Simulation summary

WC predicts that Ge-site P (P_Ge) (site 4 of 5) in SnGe9 (#8) (1 in 27) (remark: doubtful: it includes the strain energy of another functional's geometry) has a substitution energy of 0.54 eV. HSE06 hybrid DFT predicts that a neutral Ge-on-Se antisite in Ge5S2SeTe2 (P1) (50-atom cell) has a theoretical gap between filled and empty levels of 0.000 eV. GGA-PBEsol predicts that Rh-site Pt (Pt_Rh) in Mg2NbRh4In (#123) (1 in 16) has a substitution energy of -0.02 eV. MACE-MPA-0 (machine-learned potential) gives MnNiF6 (R-3) a volume of 12.2 Å³ per atom. r2SCAN meta-GGA predicts that Sn substituting for Sb (site 7 of 8) in In3AlSb4 (Cm) (1 in 16) has a substitution energy of 0.95 eV. WC gives P substituting for Se (4-fold site) in Sr2SnSe4 (Ama2) (1 in 16) (remark: doubtful: it includes the strain energy of another functional's geometry) a substitution energy of 2.41 eV. r2SCAN-L predicts that Ti-site Pt (Pt_Ti) (3-fold site) in Ti3C2Si (#194) (1 in 24) (remark: doubtful: it includes the strain energy of another functional's geometry) has a substitution energy of 3.03 eV. HSE06 hybrid DFT predicts that a (010)-oriented AgSbSe surface (#62) (4.3 Å film) (remark: doubtful: it includes the strain energy of another functional's geometry) has a surface energy of 0.29 J/m². GGA-PBEsol gives a (0001) surface slab of MnAu3 (about 9 Å thick, with Cu for the outermost Au) a work function of 4.39 eV. GGA-PBEsol gives the (100) surface of Pt3In (I4/mmm) (4.1 Å film) a density of states within about 0.2 eV of the Fermi level of 0.987 states/eV per atom. r2SCAN meta-GGA gives a neutral O interstitial in La14InAl (P4/mmm) (32-atom cell) a largest shift of a host atom of 0.160 Å. PBEsol+SOC predicts that P substituting for S in LaAsS (Pnma) (1 in 8) (remark: doubtful: the moment doesn't fit the electron count, so bands are partly filled on this k-mesh) has a net spin moment of the cell of 0.870 μB, a largest spin moment on one atom of 0.194 μB and a largest orbital moment on one atom, in size of 0.009 μB. r2SCAN meta-GGA gives Ni2GaS3 (Cc) a shortest distance between two atoms of 2.170 Å. r2SCAN+D3(BJ) gives I-site Te (Te_I) in aurous iodide (#67) (1 in 16) a net spin moment of the cell of 1 μB and a largest spin moment on one atom of 0.408 μB. GGA-PBEsol gives the (100) surface of BaPtGa3 (I4mm) (11.2 Å film) a theoretical band gap of 0.00 eV. r2SCAN+rVV10 predicts that Co substituting for Mn (site 2 of 3) in Mn4CrO8 (C2/m) (1 in 8) (remark: not the ground state) has a substitution energy of 1.94 eV. LDA (VWN) predicts that CaBi2O6 (P42/mnm) has a theoretical gap between filled and empty levels of 0.000 eV. HSE06 hybrid DFT predicts that alpha-BaZrP2O8 (#12) has a lattice constant a of 8.658 Å, a lattice constant b of 5.320 Å and a lattice constant c of 7.919 Å. In the lab, it shows a = 8.563, b = 5.308, c = 7.896 Å (298 K, powder X-ray diffraction, on the paper's own axes). PET-MAD-S 1.6 (machine-learned potential) gives the (0001) surface of CdSb2 (P-3m1) (16.4 Å film) a surface energy of 0.92 J/m². PET-OMat-S (machine-learned potential) predicts that a (001)-oriented Ni8InSn2 surface (#71) (5.5 Å film) has a surface energy of 1.76 J/m². r2SCAN meta-GGA gives Hg substituting for In in wurtzite InP (P63mc) (1 in 24) a theoretical widest gap near the Fermi level of 1.017 eV and a theoretical gap between filled and empty levels of 0.000 eV. Experimentally, InP (P63mc) has a band gap of 1.42 eV (nanostructure, 300 K, photoluminescence). PET-OMat-S (machine-learned potential) predicts that a (0001)-oriented NiSn3 surface (#176) (7.9 Å film) has a surface energy of 0.45 J/m². HSEsol gives Zr3TiNi4In2Sb2 (#5) a theoretical band gap of 0.56 eV. r2SCAN meta-GGA predicts that Zn-site Cu (Cu_Zn) in BeZnSi2P4 (#82) (1 in 4) has a substitution energy of 1.11 eV.